According to PET-OMat-S (machine-learned potential), NbPt6Sn [P4/mmm] (remark: without LO-TO splitting) has a top optical phonon of 200 cm⁻¹. According to PET-OMat-S (machine-learned potential), VFe2Pt2 [C2/m] (remark: without LO-TO splitting) has a top optical phonon of 236 cm⁻¹. At the DFT (PBEsol) level, Fe9Co2Ni [P4/mmm] (remark: without LO-TO splitting) shows a top optical phonon of 319 cm⁻¹. At the EAM (force field) level, Pd6CuAu [P2/m] (remark: without LO-TO splitting) shows a top optical phonon of 213 cm⁻¹. At the PET-OMAD-S (machine-learned potential) level, CaPdAl6 [P4/mmm] (remark: without LO-TO splitting) shows a top optical phonon of 398 cm⁻¹. According to rVV10, SiCl2F3I [Cmce] (pressure: 1 GPa) (remark: without LO-TO splitting) has a top optical phonon of 962 cm⁻¹. At the PET-OMAD-S (machine-learned potential) level, TaWSi2C4 [P3m1] (remark: without LO-TO splitting) shows a top optical phonon of 782 cm⁻¹. According to r2SCAN meta-GGA, La2Cu4P3 [I-4m2] (remark: without LO-TO splitting) has a top optical phonon of 356 cm⁻¹. At the PET-OMat-S (machine-learned potential) level, Ca2PtZn2 [Immm] (remark: without LO-TO splitting) shows a top optical phonon of 218 cm⁻¹. At the PET-MAD-S 1.6 (machine-learned potential) level, CdAsP [C2] (remark: doubtful: it relaxed to a cell whose proportions differ from the given one's by over 8%; without LO-TO splitting) shows a top optical phonon of 304 cm⁻¹. At the SevenNet-l3i5+D3(BJ) (machine-learned potential) level, Ge2H7N3O2 [P-1] (remark: without LO-TO splitting) shows a top optical phonon of 3176 cm⁻¹. Experimentally, GdScO3 (Pnma) has a highest zone-centre phonon of 669 cm⁻¹ (single crystal, polarized Raman scattering at room temperature). According to MACE-MPA-0 (machine-learned potential), GdScO3 [P6_3/mmc] (remark: without LO-TO splitting) has a top optical phonon of 625 cm⁻¹. At the HSE06 hybrid DFT level, ZrTl2Ga [I4/mmm] (remark: without LO-TO splitting) shows a top optical phonon of 169 cm⁻¹. At the DFT (PBEsol) level, NbMoN2 [P-6m2] (remark: without LO-TO splitting) shows a top optical phonon of 583 cm⁻¹. According to PET-MAD-S 1.6 (machine-learned potential), PbAl2S4 [I422] (remark: without LO-TO splitting) has a top optical phonon of 515 cm⁻¹. According to DFT (PBEsol), Cd4Co [Ibam] (remark: without LO-TO splitting) has a top optical phonon of 279 cm⁻¹.